First-principles data

When YLiCs2F6 (space group No. 225) is calculated with r2SCAN0, the volume is 17 Å³/atom.

When KNO2 (space group Cm) is calculated with DFT (r2SCAN), the volume is 18 Å³/atom. Measurements on KNO2 (Cm) find a volume of 18.41 Å³/atom (diffraction).